DFT results

1. RuNiAl2 [#123], -3% biaxial strain parallel to (001): DFT (PBEsol) DOS near EF (about ±0.2 eV) 0.353 states/eV per atom, average band velocity magnitude at EF 5.425 10⁵ m/s, E(ε) − E(0) 25.28 meV per atom, average in-plane normal stress (+ tensile, − compressive) -10.97 GPa
2. Ga8Te3Se3S2 [#156]: MACE-MPA-0+D3(BJ) (machine-learned potential) C44 13.57 GPa
3. ordered Ga0.25Al0.75 [#12]: PET-OMAD-S (machine-learned potential) atomic volume 16 Å³/atom
4. NbVSe2Te2 [P-6m2], at 3 GPa: PBE+D3(BJ) lattice parameter a 3.368 Å, lattice constant c 12.73 Å, D_calc 7.393 g cm⁻³, mean nearest-neighbor separation 2.626 Å
5. Ti3V3Al2C4 [#156], at the lattice parameters of Ti3Ta3Al2C4: DFT (PBE) theoretical energy band gap 0.0 eV
6. Li2AgGe [#166]: PET-OMAD-S (machine-learned potential) atomic volume 15 Å³/atom [lab value: volume = 15.20 Å³/atom (150 K, diffraction)]
7. AgCu3O2 [#64]: DFT (PBEsol) (remark: doubtful) b-axis lattice constant 6.848 Å, lattice constant c 8.463 Å
8. Sr2RuNbO6 [#87], -4.5% biaxial strain parallel to (001): TPSS DOS near EF (about ±0.2 eV) 0.248 states/eV per atom, spin polarization near the Fermi level -93.92 %, highest spin magnetic moment among all atomic sites 0.754 μ_B
9. monoclinic hafnium oxide, +3% biaxial strain parallel to (001): DFT (PBEsol) atomic volume 12 Å³/atom [lab value: unstrained HfO2 (P21/c): volume = 11.53 Å³/atom (diffraction)]
10. Pd5SiSn [#160], at 4 GPa: DFT (PBEsol) DOS near EF (about ±0.2 eV) 0.343 states/eV per atom
11. TiSnS2Se2 [#156]: PET-OMat-S+D3(BJ) (machine-learned potential) lowest zone-centre optic mode frequency (negative when imaginary) 23.55 1/cm
12. TaWCo3Cu [R3m], +1% biaxial strain in the (0001) plane: DFT (LDA) DOS near EF (about ±0.2 eV) 1.310 states/eV per atom, E(ε) − E(0) 3.783 meV per atom, average in-plane normal stress (+ tensile, − compressive) 5.081 GPa
13. TiV4Si3 [I4/mcm], -2.4% biaxial strain in the (001) plane: DFT (r2SCAN) strain perpendicular to the (001) plane 1.935 %
14. Mg3Bi [Pm-3m], on the lattice of Mg3Sb: DFT (LDA) K0 61 GPa
15. GaAl6PAs6 [#8]: DFT (PBEsol) hole eff. mass (directional harmonic avg.) 0.232 m₀
16. NbAlB4 [#47]: DFT (PBE) DOS near EF (about ±0.2 eV) 0.223 states/eV per atom, G_VRH 144.1 GPa, aggregate Young's modulus Y (VRH) 360.4 GPa